Calculated properties

With r2SCAN with spin–orbit coupling, we obtain for Heusler Co2TiSn [Fm-3m, cubic] a spin magnetisation of 0.42 T. Experimentally, Co2TiSn (Fm-3m) has a saturation moment per atom of 0.49 μB. Calculations on AgPdCl2F4 [P-1, triclinic] with DFT (r2SCAN) yield a computed band gap of 0.00 eV. Calculations on strontium hafnium oxide (SrHfO3) [Imma, orthorhombic] with DFT (r2SCAN) yield an elastic constant (C44) of 88.1 GPa, an elastic constant (C55) of 66.7 GPa and an elastic constant (C66) of 81.9 GPa. With r2SCAN+rVV10, we obtain for zinc telluride (ZnTe5) [Cmmm, orthorhombic] an interband ε2 (3 eV) of 6.4 and an interband ε2 (5 eV) of 4.1. With r2SCAN+U, we obtain for barium terbium cobalt oxide (Ba2Tb2Co4O11) [P2, monoclinic] an electrons per atom (filled shells, Ba 5p) of 5.9, a band centre from the Fermi level (filled shells, Ba 5p) of -11.33 eV, an electrons per atom (filled shells, Tb 5d) of 1.2, a band centre from the Fermi level (filled shells, Tb 5d) of -3.55 eV, an electrons per atom (filled shells, Co 3d) of 7.0 and a band centre from the Fermi level (filled shells, Co 3d) of -3.90 eV. With DFT (r2SCAN), we obtain for strontium cobalt gallium carbide (Sr2Co2GaC) [Immm, orthorhombic] a magnetic moment of 0.00 μB per atom. With DFT (r2SCAN), we obtain for CsBiGeO4 [P21/m, monoclinic] a distance to the next valence band of 0.00 eV. Calculations on Ge5Si11 [P1, triclinic] with DFT (r2SCAN) yield a distance to the next valence band of 0.00 eV. With DFT (r2SCAN), we obtain for SrSO3 [P21/m, monoclinic] a field gradient Vzz (Sr) of -3.34 ×10²¹ V/m², a field gradient's asymmetry (Sr) of 0.14, a quadrupole coupling size (Sr) of 24.7 MHz, a highest NQR line (Sr) of 4.10 MHz, a field gradient Vzz (S) of -20.4 ×10²¹ V/m² and a field gradient's asymmetry (S) of 0.01. With r2SCAN+rVV10, we obtain for strontium yttrium magnesium sulfide (Sr3Y3MgS8) [R-3m, rhombohedral] a field gradient Vzz (Mg) of 0.08 ×10²¹ V/m², a field gradient's asymmetry (Mg) of 0.00, a quadrupole coupling size (Mg) of 0.377 MHz and a highest NQR line (Mg) of 0.113 MHz. With r2SCAN+U, we obtain for Mg3Cr4(PO4)6 [P-1] a gap slope with pressure of 23.9 meV/GPa, a computed gap slope with log volume of -3.23 eV, a computed least direct gap slope with log volume of -3.23 eV, a log moment slope with log volume of 0.08 and a hydrostatic bulk modulus of 135 GPa. With DFT (r2SCAN), we obtain for cesium rubidium calcium fluoride (CsRb2CaF5) [Immm, orthorhombic] an electron density of states mass of 0.55 m_e, an effective density of conduction states at 300 K of 1e+19 per cm³, a distance to the next conduction band of 1.78 eV, a hole mass of 9.7 m_e, a hole density of states mass of 15 m_e and an effective density of valence states at 300 K of 1.4e+21 per cm³. Calculations on lithium lanthanum neptunium sulfide (Li3La2NpS6) [C2/m, monoclinic] with DFT (r2SCAN) yield a magnetic moment of 0.00 μB per atom. With hybrid DFT (HSE06), we obtain for vanadium manganese phosphide (VMn3P4) [Pm, monoclinic] a computed band gap of 0.00 eV. Calculations on Ca2CuAuP2 [P-6m2] with DFT (r2SCAN) yield a quadrupole coupling size (Cu) of 49.8 MHz and a highest NQR line (Cu) of 24.9 MHz. Calculations on ruthenium silver antimonide (RuAgSb6) [C2/m, monoclinic] with r2SCAN+rVV10 yield a field gradient Vzz (Ru) of 2.75 ×10²¹ V/m², a field gradient's asymmetry (Ru) of 0.43, a quadrupole coupling size (Ru) of 30.6 MHz, a highest NQR line (Ru) of 8.88 MHz, a field gradient Vzz (Ag) of 0.72 ×10²¹ V/m² and a field gradient's asymmetry (Ag) of 0.38. With DFT (r2SCAN), we obtain for the Y-Rh-Cu compound Y2RhCu [Fm-3m, cubic] a volume of 20.3 Å³ per atom. With DFT (r2SCAN), we obtain for Sr3CoON2 [P4/mmm, tetragonal] a largest spin moment within a sphere of 2.06 μB. Calculations on barium bismuth oxide (Ba6Bi4O) [P4/mnc, tetragonal] with r2SCAN+rVV10 yield an electron density of states mass of 0.79 m_e, an effective density of conduction states at 300 K of 1.8e+19 per cm³, a distance to the next conduction band of its spin of 0.13 eV, a hole mass of 1.5 m_e, a hole density of states mass of 3.2 m_e and an effective density of valence states at 300 K of 1.4e+20 per cm³. Calculations on rubidium yttrium scandium selenide (Rb3YSc2Se6) [C2/m, monoclinic] with r2SCAN+rVV10 yield a distance to the next valence band of 0.00 eV. With DFT (r2SCAN), we obtain for europium holmium tantalum oxide (Eu2HoTaO6) [P21/c, monoclinic] an electrons per atom (filled shells, Ta 5d) of 2.4, a band centre from the valence band top (filled shells, Ta 5d) of -7.04 eV, an electrons per atom (filled shells, O 2p) of 4.9 and a band centre from the valence band top (filled shells, O 2p) of -5.60 eV. Calculations on FeIr7 [Fm-3m] with DFT (r2SCAN) yield a states at Fermi level with spin-orbit coupling of 0.74 per eV per atom and a cohesive energy with spin-orbit coupling of 6.24 eV/atom. Calculations on the Y-Sc-Zn compound Y3ScZn2 [Pmc21, orthorhombic] with DFT (r2SCAN) yield a width of hyperbolic range of 0.00 eV and a mean interband ε2 from 800 to 2500 nm of 38. Calculations on CdI2-type MgCl2 with r2SCAN+rVV10 yield a distance to the next valence band of 0.22 eV.